Calculated properties

rhombohedral moly disulfide, ε$_{biax}$ = +1.5% in the (0001) plane by GW (G0W0@PBE) -> calculated smallest direct gap 2.107 eV
M-YTaO4 (space group C2/c) by HSE03 -> calculated smallest direct gap 5.555 eV [lab value: band gap 5.0 eV (transmittance)]
HfZr$_{3}$O$_{8}$ (space group Cmmm), external pressure of 6 GPa by HSE06@PBE -> calculated smallest direct gap 5.511 eV
Ga$_{2}$PAs (space group P3m1) by PBE+D3+SOC -> calculated smallest direct gap 0.707 eV [lab value: GaP0.5As0.5 (alloy, F-43m): smallest direct gap 2.04 eV (polycrystal, 1e+17 carriers per cm³, 300 K, electroreflectance)]